Simulation summary

rhombohedral Pd2NiGe4 (R-3m, #166), (10-11) facet, 9.9 Å thick film / r²SCAN+rVV10 / D(E) averaged from about 0.2 eV below to about 0.2 eV above EF: 0.414 states/eV per atom
beta-indium(II) selenide, substitutional gallium impurity at the indium site, site fraction 1/16 / PET-OMat-S+D3(BJ) (machine-learned potential) / ΔE_sub: -0.03 eV
monoclinic CdHg2Zn2Te5 (C2, #5) / Stillinger-Weber (force field) / lowest Γ-point phonon frequency excluding acoustic modes (imaginary reported as negative): 59.61 cm^-1
6H-barium ruthenium trioxide, substitutional calcium impurity at the barium site (site 2 of 2), site fraction 1/6 / BEEF-vdW / D(E) averaged from about 0.4 eV below to about 0.4 eV above EF: 0.699 states/eV per atom
La4Pt3Cu (Pmm2), neutral Pt vacancy (site 1 of 3), 32-atom cell / HSE06 / D(E) averaged from about 0.4 eV below to about 0.4 eV above EF: 0.692 states/eV per atom
trigonal Li2RuBr6 (P-31m, #162), isolated sheet, 1L / r²SCAN+D3(BJ)-ATM / spin polarization near EF: -100 % / highest spin magnetic moment among all atomic sites: 1.471 μB
cubic Cu3CoSe4 (P-43m, #215) / r2SCAN / net magnetic moment μ: 0.47 Bohr magnetons per atom
orthorhombic BaSc2HfO6 (Pmc21, #26) / r²SCAN+D3(BJ) / relative permittivity εr (electronic contribution, averaged over directions): 4.557 / zero-frequency electronic refractive index (directional average): 2.135
cubic Ta6SnPb (F4132, #210) / BEEF-vdW (remark: doubtful: it includes the strain energy of another functional's geometry) / E_f: 0.16 eV per atom
trigonal NaRhS2 (P-3m1, #164), (11-20) facet, 9.0 Å thick film / LDA / E_vac − E_CBM: 4.69 eV
tetragonal Cs2AuBr7 (I4/mmm, #139) / BLYP (remark: doubtful: it includes the strain energy of another functional's geometry) / E_f: -1.02 eV per atom
tetragonal V5MoMn4 (P4/mmm, #123), (110) facet, 8.1 Å thick film / HISS / calculated energy gap: 0.00 eV
Cr3Si-type Nb3Rh, substitutional molybdenum impurity at the niobium site, site fraction 1/24 / HSE06 / ΔE_sub: 0.61 eV
trigonal Mg3Y3PtGa2 (P31m, #157), neutral missing yttrium atom, 27-atom supercell, referenced to the pure elements / HSE06 (remark: doubtful: it includes the strain energy of another functional's geometry) / formation energy: 3.79 eV
tetragonal Cd5Se3Te2 (I-4m2, #119), neutral missing selenium atom (site 2 of 2), 30-atom supercell / PBEsol / avg. 1NN radial relaxation around the defect (+ outward, − inward): -0.266 Å / maximum change in position of a host atom: 0.853 Å
In3GaSe3S, substitutional zinc impurity at the gallium site (next to 1 In, 1 S and 2 Se) in a sheet, site fraction 1/4 / HSE06 / cell length a: 3.952 Å / lattice parameter b: 13.67 Å / thickness t measured between outermost atomic centres: 5.435 Å / ⟨d⟩ from the doped site to its 4 NNs: 2.541 Å / ΔA_atom/A_atom: 1.036 %
orthorhombic NbPtGe (Pnma, #62), (001) facet, 11.2 Å thick film / r2SCAN / electron work function: 4.49 eV
tetragonal SrIrSi (P4/nmm, #129), neutral hydrogen in an interstitial position, 24-atom supercell, referenced to the pure elements / MS2 (remark: doubtful: it includes the strain energy of another functional's geometry) / formation energy: -0.67 eV
PtPdNi2 (R3m), (11-20) surface, 5.3 Å film / PBEsol / surface energy per unit area: 2.20 J/m2
YAgS2 (P3m1), neutral Y-on-Ag antisite, 36-atom cell, from the pure elements / SevenNet-0 (machine-learned potential) / formation energy: -3.12 eV
monoclinic Sc3Bi2Se (C2/m, #12), neutral missing bismuth atom (site 3 of 3), 36-atom supercell / r²SCAN+SOC / D(E) averaged from about 0.4 eV below to about 0.4 eV above EF: 0.508 states/eV per atom
tetragonal Ni12In2AlGa (I4/mmm, #139) / SevenNet-l3i5 (machine-learned potential) / incompressibility: 170 GPa
trigonal SrTa2O6 (strontium metatantalate) (P-31m, #162) / TM / calculated energy gap: 4.54 eV [experimental value: SrTa2O6 (Pnma): band gap 4.4 eV (powder, diffuse-reflection absorption spectroscopy)]
trigonal Ta3MoSi2C6 (P3m1, #156), neutral missing carbon atom (site 2 of 6), 48-atom supercell, referenced to the pure elements / SevenNet-0 (machine-learned potential) / formation energy: 0.86 eV